Calculated properties

| Compound | Space group | System | Functional | Remark | Volume [A^3/atom] | expt. |
|---|---|---|---|---|---|---|
| rhombohedral ordered KCl0.5Br0.5 | R-3m | ε_biax = -3% in the (0001) plane | BLYP | - | 35.3 | - |
| monoclinic ordered Si2.5Ge0.5N4 | Pm | ε_biax = +2% in the (001) plane | GFN1-xTB (tight binding) | - | 11.8 | - |
| cubic Si2W | Fm-3m | - | PET-OMat-S (machine-learned potential) | - | 17.1 | Si2W (I4/mmm): volume = 13.48 Å³/atom (diffraction) |
| trigonal CGeSi2 | P3m1 | ε_biax = +0.8% in the (11-20) plane | GFN1-xTB (tight binding) | - | 16.7 | - |
| orthorhombic ordered Zr0.5Ti0.5Si | Pmn21 | ε_biax = +1% in the (001) plane | MACE-MPA-0 (machine-learned potential) | - | 16.4 | - |
| rhombohedral Ge3N2 | R3m | - | DFT (PBEsol) | - | 13.3 | - |
| rhombohedral Cu6Pt | R-3m | at 2.5 GPa | MEAM (force field) | - | 12.3 | - |
| trigonal MoS3TaTe | P3m1 | - | r²SCAN+D3(BJ)-ATM | - | 20.5 | - |
| monoclinic CrHf2N4Ti | P2/m | ε_biax = +3% in the (100) plane | MACE-MPA-0 (machine-learned potential) | - | 10.8 | - |
| orthorhombic BN2Sb | Pmma | - | rVV10 | - | 13.5 | - |
| rhombohedral C2N3Zr5 | R-3m | - | DFT (PBEsol) | - | 12.2 | - |
| trigonal ordered Mg0.5Zn0.5S0.5Se0.5 | P3m1 | at 1.5 GPa | r2SCAN meta-GGA | - | 22.2 | - |
| Cd2SeTe | C222 | P-4m2 order | bond-order (force field) | - | 30.6 | - |
| cubic MgO6Pb2Te | Fm-3m | ε_biax = +1.5% in the (001) plane | r2SCAN meta-GGA | - | 13.0 | unstrained MgO6Pb2Te (Fm-3m): volume = 12.72 Å³/atom (diffraction) |
| ZnTiH6 | R-3m | at 20 GPa | PET-OMat-S (machine-learned potential) | doubtful: it relaxed to a cell whose proportions differ from the given one's by over 8% | 5.3 | - |
| orthorhombic CSiTi4 | Imma | - | DFT (PBEsol) | - | 15.2 | - |
| trigonal AlGa2N3 | P3m1 | uniaxial strain ε = +1.5% along [11-20] | r²SCAN+D3(BJ) | - | 11.3 | - |
| monoclinic ordered BeZn0.5Cd0.5O2 | Pm | uniaxial strain ε = -0.5% along [100] | MACE-MPA-0 (machine-learned potential) | - | 10.1 | - |
| Cr3Re | P4/mmm | - | DFT (PBEsol) | - | 12.1 | - |
| CsCl-type CdEr | - | - | r2SCAN meta-GGA | - | 25.6 | - |
| HfZrSi2O8 | I-4m2 | +0.8% biaxial strain in the (001) plane | DFT (PBE) | - | 11.3 | - |
| PdCoOS | R3m | +1.2% uniaxial strain along [0001] | PET-OMat-S (machine-learned potential) | - | 13.3 | - |
| trigonal PtS2 | P-3m1 | ε_biax = -1% in the (0001) plane | PBE+D3(BJ) | - | 17.2 | unstrained PtS2 (P-3m1): volume = 18.26 Å³/atom (diffraction) |
| orthorhombic CaCuMgO3 | Imm2 | at 12 GPa | MACE-MPA-0 (machine-learned potential) | - | 10.7 | - |